DFT results

At the HSE06 level, BaSnHf2O6 (No. 225) (remark: doubtful) shows a hole conductivity effective mass (directional harmonic mean) of 0.846 mₑ.

Measurements on K2SrTa2O7 (I4/mmm) find a band gap of 3.8 eV (powder, diffuse reflectance). According to DD-RSH-CAM, Ruddlesden–Popper K2SrTa2O7 has a computed Eg of 5.18 eV.

At the PBEsol level, TaNiP (No. 62) shows a density of states within about 0.4 eV of the Fermi energy of 0.345 states/eV per atom.

According to AM05, Ti4Nb5 (P-3m1) has a density of states within about 0.2 eV of the Fermi energy of 1.900 states/eV per atom.

At the rev-vdW-DF2 level, H5NCl2 (No. 44) shows a formation enthalpy of -0.62 eV per atom.

When FeGe2 (I4/mcm) is measured, the ordered moment is 1 μB (for Fe, 4.2 K, approximate). At the r2SCAN level, CuAl2-type FeGe2 shows a density of states within about 0.2 eV of the Fermi energy of 0.401 states/eV per atom, a spin polarization near EF of -8.19 % and a maximum site-projected spin moment of 1.965 μ_B.

According to PBEsol, MgCd3S2Se2 (No. 160) (+1% biaxial strain parallel to (0001)) has an atomic volume of 20.7 Å^3/atom.

According to GFN1-xTB (tight binding), Ge3Si2C (No. 8) (-1% biaxial strain parallel to (001)) has an atomic volume of 18.6 Å^3/atom.

According to TASK, MoAl2SbO8 (No. 65) (remark: not the ground state) has an electron effective mass m* of 2.10 mₑ.

According to r2SCAN, Mn2Ga2Si (No. 164) (-2% biaxial strain parallel to (0001)) has a net magnetization of 0.93 Bohr magnetons per atom.

At the SevenNet-l3i5 (machine-learned potential) level, Au5Al (No. 123) (+0.8% biaxial strain parallel to (001)) shows an atomic volume of 17.9 Å^3/atom.

According to rSCAN, BaCuZn2 (No. 166) has a density of states within about 0.2 eV of the Fermi energy of 0.624 states/eV per atom, an average band velocity magnitude at EF of 5.315 10⁵ m/s and a total-energy difference E − E_Cmcm of 15.28 meV per atom.

According to PBEsol+DMFT, CuNiO2 (No. 98) (+2% biaxial strain parallel to (100)) has a largest screened d-shell local moment in the paramagnetic phase of 1.805 μ_B and a max. d-shell μ_inst of 1.859 μ_B.

At the rVV10 level, C4H9NO4Se (No. 7) (at 4 GPa) shows a hole conductivity effective mass (directional harmonic mean) of 1.433 mₑ.

At the HSE06 level, open-framework Si (Si24) (shear strain of +1.12% between the [010] and [100] directions) shows an average nearest-neighbour interatomic distance of 2.336 Å, a shortest Si–X distance (X in the first shell) of 2.332 Å and a first-shell Si bond distance (max.) of 2.372 Å.

According to PBEsol, Ba3CoV2O9 (No. 164) has a net magnetization of 0.20 Bohr magnetons per atom.

According to GW (G0W0@PBE), CsKTi2O12I2 (No. 5) (+1.6% biaxial strain parallel to (001)) has a computed Eg (direct) of 4.326 eV.

According to PBEsol, Ag4Fe2Sn2Se7S (Pm) (at 4 GPa) (remark: doubtful: this method may have relaxed the cell to another structure than the given one) has an atomic volume of 22.4 Å^3/atom.

At the r²SCANh+SOC level, antiperovskite Ba3SnO (+1.5% biaxial strain parallel to (001)) shows a computed Eg of 0.43 eV.

At the GW (G0W0@HSE06) level, SeF6 (No. 229) (at 6 GPa) shows a computed Eg (direct) of 10.61 eV.

At the HSEsol level, ZrTi2GeO8 (No. 8) shows a computed Eg of 4.03 eV.

According to r2SCAN, IrCu6 (No. 166) has an a-axis length of 4.080 Å, a lattice parameter c of 17.51 Å, a density of 11.32 g/cm3, an average nearest-neighbour interatomic distance of 2.433 Å, a shortest Ir–X distance (X in the first shell) of 2.515 Å and a first-shell Ir bond distance (max.) of 2.858 Å.

At the EV93 level, La6GeTe3S2 (No. 12) (+1.2% axial strain in the [010] direction) shows a density of states within about 0.4 eV of the Fermi energy of 0.513 states/eV per atom.

At the AM05 level, C38H40Cl6N6O2S2 (No. 2) (at 2 GPa) shows a hole conductivity effective mass (directional harmonic mean) of 0.836 mₑ.